Simulation summary

When BaAgGe [P-6m2] is calculated with DFT-PBEsol, the cell volume per atom is 27.7 A^3/atom. We ran Stillinger-Weber (force field) on HgZn7S4Se4 [P3m1] and found that its isotropic shear modulus μ (Hill approximation) is 29.26 GPa, its Hill Young's modulus EH is 77.92 GPa, its elastic stiffness c11 is 111.3 GPa, its elastic stiffness c12 is 57.09 GPa, its elastic stiffness c13 is 56.48 GPa and its elastic stiffness c33 is 132.9 GPa. We ran r2SCAN+rVV10 on AgNi3N [Pm-3m] (biaxially strained by -3% in the (001) plane) and found that its electronic density of states near the Fermi level (within about 0.2 eV) is 0.693 states/eV per atom, its spin polarization P close to the Fermi level is -46.77 % and its maximum spin magnetic moment on a single atom is 0.366 μB. When SiC [C2/m] is calculated with DFT-r2SCAN, the density ρ is 3.076 g/cm³, the mean nearest-neighbor separation is 1.760 Å, the cell parameter a is 10.14 Å, the cell parameter along the b axis is 3.095 Å, the length of lattice vector c is 5.589 Å and the angle between the a and c axes of the conventional cell is 99.28 degrees. Measurements on SiC (phase not stated) find a density of 3200 kg/m³ (filament). We ran r2SCAN+D3(BJ) on ordered Na0.5Li1.5BF5 [C2/m] and found that its electron effective mass is 0.68 m0. We ran DFT-r2SCAN on ordered Si0.5Ge0.5 [P63mc] (biaxially strained by -0.5% in the (10-10) plane) and found that its min. optical phonon freq. at Γ (imag. as negative) is 66.88 cm⁻¹. We ran DFT-PBEsol on PtIr2 [Immm] and found that its electronic density of states near the Fermi level (within about 0.2 eV) is 1.208 states/eV per atom, its average electron speed at the Fermi level is 4.705 10⁵ m/s, its Drude plasma energy ħω_p averaged over directions is 8.261 eV and its orientation-averaged ρλ product is 4.323 10⁻¹⁶ Ω m². When chalcopyrite MgSiP2 [I-42d] (+3% uniaxial strain parallel to [100]) is calculated with MS-PBEl, the cell volume per atom is 21.3 A^3/atom. In the lab, unstrained MgSiP2 (I-42d) shows a volume of 20.65 Å³/atom (diffraction). When SnKSeS2 [P1] is calculated with r2SCAN+D3(BJ), the formation energy from the elements is -0.84 eV atom⁻¹. We ran DFT-PBEsol on Ba4ZnO5 [I4] and found that its min. optical phonon freq. at Γ (imag. as negative) is -154.1 cm⁻¹. We ran MACE-MPA-0 (machine-learned potential) on MoHfTa2P4 [Pmm2] and found that its isotropic shear modulus μ (Hill approximation) is 111.5 GPa, its Hill Young's modulus EH is 277.2 GPa, its ν_VRH is 0.243, its polycrystalline longitudinal sound velocity is 5.660 km s⁻¹, its transverse wave speed cT in a polycrystalline solid is 3.296 km s⁻¹ and its θD^el is 437.7 K. We ran DFT-HSE06 on SnCd5S4Se2 [P-3m1] and found that its cell volume per atom is 21.9 A^3/atom. We ran SG4 on AgPt [P63/mmc] and found that its in-plane ρ0 × λ (⊥ c) is 7.344 10⁻¹⁶ Ω m² and its bulk resistivity × MFP, c direction is 14.23 10⁻¹⁶ Ω m². We ran r2SCAN+SOC on ordered SnSe0.2Te0.8 [R-3m] (remark: doubtful: the gap is so narrow that the bands may be crossed or inverted) and found that its calculated band gap is 0.10 eV. We ran PET-OMat-S (machine-learned potential) on Ag4CuAl5 [P4/mmm] and found that its bulk modulus B is 92 GPa. When CoLiBr4 [I-4] is calculated with DFT-PBEsol, the bulk modulus B is 8 GPa. When ZrHf2Sr2O8 [C2/m] is calculated with DFT-PBEsol, the ε∞ (isotropic average) is 3.876 and the zero-frequency electronic refractive index (directional average) is 1.969. We ran DFT-r2SCAN on Bi3AgS6 [P-1] and found that its min. optical phonon freq. at Γ (imag. as negative) is 31.05 cm⁻¹. When Mo2LaSi2C [P4/mmm] is calculated with r2SCAN+SOC, the cell volume per atom is 16.4 A^3/atom. We ran DFT-PBEsol on Sn2GeSiO8 [C2/m] and found that its cell volume per atom is 10.3 A^3/atom. We ran DFT-HSE06 on ordered Mg0.75Hg0.25S [Cmmm] and found that its formation energy from the elements is -1.16 eV atom⁻¹. When PbGeSi4 [P3m1] is calculated with rMGGAC, the calculated band gap is 0.28 eV. We ran DFT-PBEsol on RhRuZrSc [P4mm] and found that its cell volume per atom is 16.6 A^3/atom. We ran DFT-PBEsol on ordered Mg0.75Zn0.25Se0.75Te0.25 [Pm] and found that its bulk modulus B is 48 GPa. When CrLiSe2 [R3m] is calculated with PBEsol+DMFT, the calculated band gap is 1.11 eV. When ZrGeO4 [Cmmm] (biaxially strained by -0.75% in the (001) plane) is calculated with DFT-PBEsol, the energy relative to the unstrained structure is 1.646 meV/atom and the half-trace of the in-plane stress tensor (compression negative) is -2.836 GPa. When LaK2RbCl6 [R3] is calculated with HSE06+BSE (remark: doubtful), the binding energy of the lowest zero-momentum exciton is 2.358 eV, the photon energy of the first optically allowed exciton resonance is 5.077 eV and the index of refraction at 589 nm (excitons included) is 1.693. When Pt3TiS6Te2 [P3m1] is calculated with DFT-PBEsol, the net magnetic moment μ is 0.00 μB per atom. When SrLaZn2Ga2 [P-3m1] is calculated with r2SCAN+rVV10, the electronic density of states near the Fermi level (within about 0.2 eV) is 0.458 states/eV per atom. When VTa5 [P4/mmm] (-1.5% uniaxial strain parallel to [110]) is calculated with r2SCAN+D3(BJ)-ATM, the cell volume per atom is 17.1 A^3/atom. We ran DFT-r2SCAN on AlSc3B8 [P6/mmm] and found that its cell volume per atom is 9.6 A^3/atom. We ran MACE-MPA-0 (machine-learned potential) on ordered In0.6Ga0.4P0.4Sb0.6 [C2] (biaxially strained by -0.8% in the (010) plane) (remark: without LO-TO splitting) and found that its highest-frequency Γ mode without LO–TO splitting is 323 cm⁻¹.